DFT results

Q: What does HSE give for β-GeO8P2Sr?
A: The theoretical band-gap energy is 6.46 eV.

Q: What does HSE give for Zn2TaN3 in Cmc21?
A: The theoretical band-gap energy is 3.49 eV.
In the lab, Zn2TaN3 (alloy, P63mc) shows a band gap of 2.4 eV (film, UV-Vis absorption).

Task: estimate the GGA-PBEsol result for AsLa4Pt4Sb3 in No. 44.
Answer: theoretical band-gap energy 0.00 eV

Q: What does HSE give for B19 PtV (uniaxial [010] strain of +0.8%)?
A: The theoretical band-gap energy is 0.00 eV.

Task: estimate the HSE result for Co3Al2Ge2 in Immm (-1% biaxial strain in the (100) plane).
Answer: theoretical band-gap energy 0.00 eV

Task: estimate the HSE result for Au2AlGaS4 in I-4.
Answer: theoretical band-gap energy 1.48 eV

Q: What does AM05+SOC give for Al2HfZn in No. 139 (lattice parameters set to TaZnAl2 values)?
A: The theoretical band-gap energy is 0.00 eV.

Q: What does HISS give for Ba2ScSr in No. 99?
A: The theoretical band-gap energy is 0.00 eV.

Q: What does HSE give for gamma-N4Si3?
A: The theoretical band-gap energy is 4.79 eV.
Experimentally, it has a band gap of 4.8 eV (c (cubic)).

Task: estimate the HSE result for O3P2Zr3 in No. 63.
Answer: theoretical band-gap energy 1.07 eV

Q: What does DFT-LDA give for CdMgSe2 in No. 123?
A: The theoretical band-gap energy is 0.00 eV.

Q: What does GGA-PBEsol give for Cu3S5Sc3Se in No. 157?
A: The theoretical band-gap energy is 0.34 eV.

Task: estimate the HSE result for BiF3Fr2H3Rb in No. 42.
Answer: theoretical band-gap energy 2.91 eV

Q: What does evGW@r2SCAN give for 2H-WSe2 in P63/mmc?
A: The theoretical band-gap energy is 1.45 eV.
In experiments on WSe2 (P63/mmc), the band gap is 1.2 eV (2H).

Q: What does SCAN+rVV10 give for rutile-type ZrO2 in P42/mnm?
A: The theoretical band-gap energy is 4.09 eV.
In the lab, ZrO2 (phase not stated) shows a band gap of 5.8 eV.

Task: estimate the HISS result for Ge4La2Mn2NiPd in No. 21.
Answer: theoretical band-gap energy 0.00 eV

Q: What does optPBE-vdW give for MgScTi in No. 156 (lattice parameters set to MgScZr values)?
A: The theoretical band-gap energy is 0.00 eV.

Q: What does optPBE-vdW give for AsGaInN in No. 31?
A: The theoretical band-gap energy is 0.00 eV.

Task: estimate the HSE result for AuBa2BrO2 in No. 166.
Answer: theoretical band-gap energy 3.53 eV

Task: estimate the HSE result for Sc4Se3Si in No. 139 (+2% axial strain along [100] at fixed cross-section).
Answer: theoretical band-gap energy 0.00 eV

Q: What does HSE give for CoRuSi3V in No. 160 (+2% (0001) biaxial strain, out-of-plane dimension fixed)?
A: The theoretical band-gap energy is 0.00 eV.

Q: What does GW (G0W0 from PBEsol) give for rock-salt BrNa (pressurized to 3 GPa)?
A: The theoretical band-gap energy is 7.03 eV.
Experimentally, BrNa (Fm-3m) at ambient pressure has a band gap of 7.1 eV.

Task: estimate the HISS result for In6Ir in No. 123 (under biaxial strain of +1.5% in the (110) plane).
Answer: theoretical band-gap energy 0.00 eV

Task: estimate the HSE result for SSe2TeZn4 in No. 121.
Answer: theoretical band-gap energy 2.34 eV